Calculated properties

compound & space group & system & functional & remark & result & expt. \\
\hline
RbNaTeBr6 & P312 & - & PBEsol+D4 & without LO-TO splitting & highest zone-center phonon frequency 202 cm⁻¹ & - \\
ScZrAg4Ga2 & P-6m2 & - & MACE-MPA-0 (machine-learned potential) & - & shear modulus (Hill average) 34.16 GPa; Young's modulus (Hill average) 91.88 GPa; elastic constant C11 151.4 GPa; elastic constant C12 102.2 GPa; elastic constant C13 50.36 GPa; elastic constant C33 180.1 GPa & - \\
Ca$_{6}$S$_{5}$Se & C2/m & -3% uniaxial deformation along [100] & PBEsol & - & volume 22.5 Å³ per atom & - \\
InGa3As4 & P-43m & - & WC & - & volume 24.0 Å³ per atom & - \\
Ag$_{3}$S$_{3}$TaTe & R3m & - & PBEsol & - & formation energy -0.42 eV per atom & - \\
CsRb3S2 & P-4m2 & - & SevenNet-l3i5+D3(BJ) (machine-learned potential) & - & formation energy -1.12 eV per atom & - \\
Hf3TiRh2 & P4mm & -0.75% biaxial strain in the (001) plane & PET-OMAD-S (machine-learned potential) & - & volume 17.3 Å³ per atom & - \\
In$_{2}$Pd$_{3}$ & P$\bar{3}$m1 & - & r²SCAN & - & density of states within about 0.2 eV of the Fermi level 0.444 states/eV per atom; Drude plasma energy (mean over directions) 6.702 eV; Drude plasma energy (in the basal plane) 6.855 eV; Drude plasma energy (along c) 6.385 eV; resistivity times mean free path, ρλ (mean over directions) 10.17 10⁻¹⁶ Ω m²; resistivity times mean free path, ρλ (in the basal plane) 9.552 10⁻¹⁶ Ω m² & - \\
Cr$_{3}$Ge & Pm$\bar{3}$n & (001)-plane biaxial strain: -3% & PET-OMAD-S (machine-learned potential) & - & volume 11.1 Å³ per atom & - \\
AuCdCuSiTe$_{4}$ & I$\bar{4}$ & - & revPBE0 & - & volume 30.0 Å³ per atom & - \\
CsRbSbF5 & Amm2 & - & PET-MAD-S 1.6 (machine-learned potential) & - & shear modulus (Hill average) 9.03 GPa; Young's modulus (Hill average) 23.92 GPa; highest zone-centre vibration of the computed cell 530.1 cm⁻¹; energy of mixing from Rb2SbF5 and Cs2SbF5 in the Cmcm structure 6.368 meV/atom; Poisson's ratio (Hill average) 0.325; longitudinal speed of sound in a polycrystal 2.784 km/s & - \\
rock-salt yttrium mononitride & Fm$\bar{3}$m & - & M08-HX & - & calculated smallest direct gap 3.932 eV & smallest direct gap = 1.45 eV (powder, optical absorption edge) \\
zinc-blende beryllium sulphide & F$\bar{4}$3m & - & PBEsol & - & static dielectric constant 7.3 & - \\
N$_{6}$Ta$_{5}$V & P$\bar{6}$ & - & r²SCAN & doubtful & resistivity at 300 K 37.8 μΩ cm & - \\
CaSrSb & I4/mmm & - & r²SCAN & doubtful: differences from other cells or methods may come from unequal k-meshes, smearings or other settings & mean linear thermal expansion coefficient at 300 K 21.15 10⁻⁶/K; thermal expansion coefficient across the c axis at 300 K 27.63 10⁻⁶/K; thermal expansion coefficient along the c axis at 300 K 8.195 10⁻⁶/K; mean Grüneisen parameter at 300 K 1.702 & - \\
BaLaBS4 & C2/m & - & PBEsol & - & lowest optical phonon at the zone centre (negative if imaginary) 66.28 cm⁻¹; mean electronic relative permittivity 5.966; long-wavelength refractive index (mean over directions) 2.443 & - \\
TiSiO$_{4}$ (titanium orthosilicate) & Cmmm & - & N12 & doubtful & mean electronic relative permittivity 5.684; long-wavelength refractive index (mean over directions) 2.384 & - \\
S$_{3}$SeTe$_{2}$Zr$_{3}$ & Cm & - & HISS & - & calculated smallest direct gap 1.159 eV & - \\
Sr2NiI6 & C2/m & - & r2SCAN+rVV10 & - & volume 35.4 Å³ per atom & - \\
As$_{2}$Ga$_{5}$N$_{2}$Sb & R3m & (0001)-plane biaxial strain: -1% & r²SCAN & - & volume 18.7 Å³ per atom & - \\
Sc4CB & P2/m & - & PBEsol & - & density of states within about 0.2 eV of the Fermi level 1.054 states/eV per atom; Drude plasma energy (mean over directions) 2.567 eV; resistivity times mean free path, ρλ (mean over directions) 16.01 10⁻¹⁶ Ω m² & - \\
CV$_{4}$ & I4$_{1}$/amd & - & HSE06 & - & calculated band gap 0.00 eV & - \\
LuAlO$_{3}$ (LuAP) & R32 & at the lattice parameters of GaAlO$_{3}$ & r²SCAN & - & mean distance to the nearest neighbour 1.861 Å; mean distance from the Lu site to its 6 nearest neighbours 2.087 Å & - \\
zeta′-Au$_{5}$Sn & - & - & HISS & - & density of states within about 0.2 eV of the Fermi level 0.202 states/eV per atom & - \\